Calculated properties

C2NS2Br3 (P-1) was studied in r²SCAN+D4, where its E_f equals 0.2 eV/atom. Cs5GdTe4 (I-4) was studied in DFT (PBE), where its magnetic moment equals 0.7 μB per atom. Within HSE06 hybrid DFT, Rh4Ge3Sb6Te3 (R3) is found to have a theoretical minimum direct energy gap of 0.49 eV. Within r²SCAN+rVV10, CsSnF5 (P4/mmm) is found to have an E_f of -2.9 eV/atom. Li2Cu3AlO6 (C2/m) was studied in r2SCAN meta-GGA, where its volume per atom equals 9 Å^3/atom. Within r2SCAN meta-GGA, NaHg (Fd-3m) is found to have a magnetic moment of 0.0 μB per atom. Within HSE06 hybrid DFT, CsRb2(BF4)F2 (P-4m2) is found to have a theoretical band gap of 5.9 eV. Within DFT (PBEsol), Na2SnS3 (Cc) is found to have a theoretical band gap of 1.8 eV. cubic Sb2O3 was studied in r²SCAN+D4, where its volume per atom equals 17 Å^3/atom. In experiments on it, the volume is 17.34 Å³/atom (diffraction). Within r²SCAN+rVV10, Cs2CuAcCl6 (Fm-3m) is found to have a density of 4.16 g/cc and a cohesive energy (E_coh) of 3.93 eV/atom. NaB2F7 (C2/c) was studied in HSE06 hybrid DFT, where its theoretical band gap equals 10.5 eV. Within HSE06 hybrid DFT, α-LiNH2 is found to have a magnetic moment of 0.0 μB per atom. Within DFT (PBE), NaPd2B2 (Fddd) is found to have a magnetic moment of 0.0 μB per atom. Hf3B5C (P-62m) was studied in r2SCAN meta-GGA, where its E_f equals -0.8 eV/atom. SrMgZnN2 (P21/c) was studied in HSEsol, where its E_f equals -0.6 eV/atom. Within r2SCAN meta-GGA, Li2HgO2 (R-3m) is found to have a high-frequency dielectric constant ε∞ (r2SCAN) of 3.94. Within DFT (PBE), LiH (P63/mmc) is found to have a shear modulus of 21 GPa and a Young's modulus of 51 GPa. Experiment gives LiH (Fm-3m) a shear modulus of 35.9 GPa (polycrystal, 298 K, 6Li isotope, ultrasound) and a Young's modulus of 77.6 GPa (polycrystal, 298 K, 7Li isotope, ultrasound). TiNbTe2Se2 (P2/m) was studied in r²SCAN+rVV10, where its density equals 6.23 g/cc, its ΔE vs. competing phases equals 44 meV atom⁻¹, its cohesive energy (E_coh) equals 4.58 eV/atom and its Fermi-level density of states equals 0.59 per eV per atom. Within r2SCAN meta-GGA, CdFeInS4 (P3m1) is found to have a theoretical minimum direct energy gap of 0.73 eV. MnFe2ZrTe2 (P-4m2) was studied in DFT (PBE), where its theoretical band gap equals 0.0 eV. BaZrO3 (Pnma) was studied in r2SCAN meta-GGA, where its E_f equals -3.4 eV/atom. As measured, BaZrO3 (cubic perovskite, Pm-3m) has a formation enthalpy of -1780 kJ/mol (powder, 298.15 K, emf third-law analysis combined with binary oxide data). Within r2SCAN meta-GGA, MgV2H7 (I4mm) is found to have a theoretical band gap of 0.0 eV. Within r2SCAN meta-GGA, Cu2S (Fm-3m) (non-spin-polarized) is found to have an E_f of -0.1 eV/atom. In experiments on Cu2S (α), the formation enthalpy is -79.5 kJ/mol (298.15 K). NaHg4F5 (Pmn21) was studied in r2SCAN meta-GGA, where its E_f equals -1.6 eV/atom. Within r2SCAN meta-GGA, Cu3Ni2SbO6 (C2/m) is found to have a theoretical minimum direct energy gap of 1.18 eV. CaSc3ZrSi5 (Ama2) was studied in DFT (PBE), where its volume per atom equals 19 Å^3/atom. Within r2SCAN meta-GGA, Li2SnO3 (C2/m) is found to have an E_f of -2.1 eV/atom. AgCoF3 (Pm-3m) (start: HSE06) was studied in DFT (HSE06), where its HSE06 band gap before the G0W0 quasiparticle correction equals 2.13 eV. Rb2NiCrCl6 (I4/mmm) was studied in r²SCAN+U+rVV10, where its maximum local moment m_max equals 3.44 μ_B, its saturation magnetization equals 0.00 T and its E(lowest non-FM order) − E(FM) equals -53 meV per magnetic atom. Th2CS2 (P-3m1) was studied in HSE06 hybrid DFT, where its theoretical minimum direct energy gap equals 1.29 eV. AgRhP2S6 (P-31c) was studied in r2SCAN meta-GGA, where its E_f equals -0.4 eV/atom. NaMgI3 (C2/m) was studied in r2SCAN meta-GGA, where its magnetic moment equals 0.0 μB per atom.